Calculated properties

With PET-OMat-S (machine-learned potential), we obtain for 4H-SiC (space group P63mc) a total energy with respect to the P3m1 structure of -447.8 meV per atom.
Calculations on Fe3Co2Ni (space group P4/mmm) (+2% uniaxial strain along [001]) with DFT (LDA) yield a length of lattice vector a of 2.784 Å, a unit-cell parameter c of 8.193 Å, a crystal density of 9.001 g cm⁻³, an average nearest-neighbor distance of 2.390 Å, a distance from iron to the closest atom in its first coordination shell of 2.385 Å and a distance from Fe to its farthest first-shell neighbor of 2.784 Å.
Calculations on LaNaO$_6$Zr$_2$ (space group Imm2) (biaxially strained by +2.4% in the (001) plane) with DFT (PBEsol) yield an energy relative to the unstrained structure of 11.41 meV per atom and a direction-averaged in-plane stress σ$_{ip}$ (positive for tension) of 5.518 GPa.
With DFT (r2SCAN), we obtain for C$_4$Hf$_3$V (space group Pm$\bar{3}$m) a N(E) within ~0.2 eV of E$_F$ of 0.298 states/eV per atom, a G$_H$ of 196.4 GPa, a Hill-averaged Young's modulus of 470.2 GPa, a C11 of 538.0 GPa, a C12 of 119.2 GPa and a C44 of 188.2 GPa.
Calculations on hexagonal close-packed Ru (biaxially strained by +1.5% in the (10$\bar{1}$0) plane) with DFT (PBEsol) yield a N(E) within ~0.2 eV of E$_F$ of 0.824 states/eV per atom, a ⟨v$_F$⟩ of 6.401 10⁵ m/s, an energy relative to the unstrained structure of 13.15 meV per atom and a direction-averaged in-plane stress σ$_{ip}$ (positive for tension) of 10.37 GPa.
With PBE+U, we obtain for NdSe (space group Fm$\bar{3}$m) (keeping the NdTe lattice) a N(E) within ~0.2 eV of E$_F$ of 0.089 states/eV per atom, a near-E$_F$ spin polarization of 97.44 % and a largest single-site spin moment (m$_{max}$) of 3.846 μB. Measurements on unstrained NdSe (cubic, Fm-3m) find an ordered moment of 1.57 μB (for Nd, 4.2 K).
Calculations on AlO$_6$Sr$_2$Ta (space group P4/mmm) (uniaxial strain ∥ [100]: -1%) with DFT (PBEsol) yield an atomic volume of 11.9 Å³/atom.
Calculations on InIr (space group Pm$\bar{3}$m) with DFT (PBE) yield a N(E) within ~0.2 eV of E$_F$ of 0.591 states/eV per atom and a ⟨v$_F$⟩ of 3.193 10⁵ m/s.
Calculations on elpasolite CrF$_6$K$_2$Na with LAK yield a net spin moment of 0.30 μ_B/atom.
Calculations on Hf$_2$SSe$_3$ (space group P3m1) ((0001) in-plane biaxial strain of -1.5%, no out-of-plane cell relaxation) with PBE+D3(BJ) yield an energy relative to the unstrained structure of 5.158 meV per atom and a direction-averaged in-plane stress σ$_{ip}$ (positive for tension) of -2.383 GPa.
With DFT (PBEsol), we obtain for WAg (space group Cmmm) (at 5 GPa) an atomic volume of 15.7 Å³/atom.
With DFT (r2SCAN), we obtain for Ca2H3PO6 (space group P-62m) (+3.6% uniaxial strain along [0001], other dimensions held) a m$_e$* of 0.60 m_0.
With DFT (PBEsol), we obtain for Nb$_2$Ru$_4$TaTi (space group Amm2) a formation enthalpy of -0.36 eV/atom.
With rev-vdW-DF2, we obtain for HfS$_8$VZr$_2$ (space group P3m1) a length of lattice vector a of 3.561 Å, a unit-cell parameter c of 22.92 Å, a crystal density of 4.410 g cm⁻³ and an average nearest-neighbor distance of 2.515 Å.
Calculations on ClITl$_2$ (space group Amm2) (-4.5% [100] uniaxial strain, lateral dimensions fixed) with DFT (PBEsol) yield a m$_e$* of 0.29 m_0.
Calculations on NZr (space group P6$_3$/mmc) (uniaxial strain ∥ [1$\bar{1}$00]: -3%) with SevenNet-l3i5 (machine-learned potential) yield an atomic volume of 12.1 Å³/atom. In experiments on unstrained NZr (Fm-3m), the volume is 11.99 Å³/atom (diffraction).
With PW91, we obtain for HfO$_4$Ti (space group P4/nbm) (relaxed from Pban) a formation enthalpy of -3.35 eV/atom. In the lab, HfO4Ti (orthorhombic alpha-PbO2 type, disordered, Pbcn) shows a formation enthalpy of -2034 kJ/mol (powder, 298 K, oxide-melt solution calorimetry with tabulated oxide enthalpies).
With GW (G0W0@PBE), we obtain for AsIn$_2$P (space group P$\bar{4}$m2) a computed E$_{gap}$ of 0.60 eV.
With DFT (PBEsol), we obtain for Al$_2$CoCu (space group I4/mmm) a formation enthalpy of -0.40 eV/atom.
With DFT (PBEsol), we obtain for CGe$_3$Si$_4$ (space group Amm2) (uniaxial strain ∥ [010]: -0.5%) a distance from C to its farthest first-shell neighbor of 2.120 Å and an average Poisson strain of 0.127 %.
With GLLB-SC, we obtain for a sheet of SnSe (on the lattice of GeSe) a computed min. direct gap of 1.649 eV.
Calculations on AlAs$_2$Ga (space group P3m1) (biaxially strained by -0.75% in the (0001) plane) with HSE06@PBE yield a computed min. direct gap of 1.626 eV.
Calculations on a sheet of CoPd5I2 with DFT (PBE) yield a computed E$_{gap}$ of 0.00 eV.
Calculations on delta-MoN (space group P63mc) (+1.5% uniaxial strain along [0001]) with DFT (PBEsol) yield a length of lattice vector a of 5.661 Å, a unit-cell parameter c of 5.707 Å, a crystal density of 9.221 g cm⁻³, an average nearest-neighbor distance of 2.139 Å, a distance from molybdenum to the closest atom in its first coordination shell of 2.122 Å and a distance from Mo to its farthest first-shell neighbor of 2.219 Å. In the lab, unstrained MoN (hexagonal) shows a density of 9.2 g/cm³ (298 K). In the lab, unstrained MoN (hexagonal, P63mc) shows a = 5.725, c = 5.608 Å (superstructure cell with doubled axes).